## BaFMnP(100) surface (space group P4/nmm, tetragonal), d_slab = 7.9 Å
r2SCAN+rVV10 results
density of states within about 0.2 eV of the Fermi level: 0.313 states/eV per atom
spin polarisation near the Fermi level: 2.06 %
largest spin moment on one atom: 3.613 μB

## CdBiSb (space group P3m1)
GGA-PBEsol results
density of states within about 0.2 eV of the Fermi level: 0.451 states/eV per atom
shear modulus (Hill average): 18.15 GPa
Young's modulus (Hill average): 48.20 GPa
elastic constant C11: 73.75 GPa
elastic constant C12: 26.71 GPa
elastic constant C13: 40.44 GPa

## Ti4AlSnC2 (space group P-6m2)
DFT-LDA results
density of states within about 0.2 eV of the Fermi level: 0.363 states/eV per atom

## intermetallic RhCo2Ni (space group P4mm, tetragonal)
HSE results
density of states within about 0.2 eV of the Fermi level: 0.476 states/eV per atom
spin polarisation near the Fermi level: -52.91 %
largest spin moment on one atom: 2.139 μB

## intermetallic WCoPt2(100) surface (space group I4/mmm, tetragonal), d_slab = 3.8 Å
r2SCAN+rVV10 results
density of states within about 0.2 eV of the Fermi level: 0.591 states/eV per atom
spin polarisation near the Fermi level: -9.24 %
largest spin moment on one atom: 1.997 μB

## WRu2Zn (space group Fm-3m), (110) surface, 8.6 Å film
r2SCAN+SOC results
density of states within about 0.2 eV of the Fermi level: 0.577 states/eV per atom

## intermetallic Ag5Al3, (100)-oriented film, thickness ≈ 9 Å, indexed as {103} in the underlying tetragonal cell, Au substituted for the outermost Ag
rMS-RPBEl results
density of states within about 0.2 eV of the Fermi level: 0.323 states/eV per atom

## iron boride (FeB) (space group Cmcm, orthorhombic)
DFT-LDA results
density of states within about 0.2 eV of the Fermi level: 0.827 states/eV per atom
mean Fermi velocity: 2.413 10⁵ m/s
spin polarisation near the Fermi level: -58.48 %
largest spin moment on one atom: 1.094 μB
lab value: FeB (Pnma): ordered moment = 1.1 μB (for Fe, 4 K, magnetisation)

## Sc5Se4Si(100) surface (space group I4/m, tetragonal), d_slab = 17.1 Å
optB88-vdW results
density of states within about 0.2 eV of the Fermi level: 0.504 states/eV per atom

## nickel germanide (Ni3Ge4) (space group C2/m, monoclinic)
HSE results
density of states within about 0.2 eV of the Fermi level: 0.299 states/eV per atom

## intermetallic FeRhCoGa(110) surface (space group F-43m, cubic), d_slab = 6.2 Å
HISS results
remark: doubtful: the cells may be in different spin or electronic states, so their differences needn't come from the stated change
density of states within about 0.2 eV of the Fermi level: 0.283 states/eV per atom
spin polarisation near the Fermi level: 17.06 %
largest spin moment on one atom: 3.478 μB

## vanadium nickel germanide (VNiGe) (space group Pnma, orthorhombic), (001)-oriented surface, d_slab = 3.5 Å
LDA (VWN) results
density of states within about 0.2 eV of the Fermi level: 1.106 states/eV per atom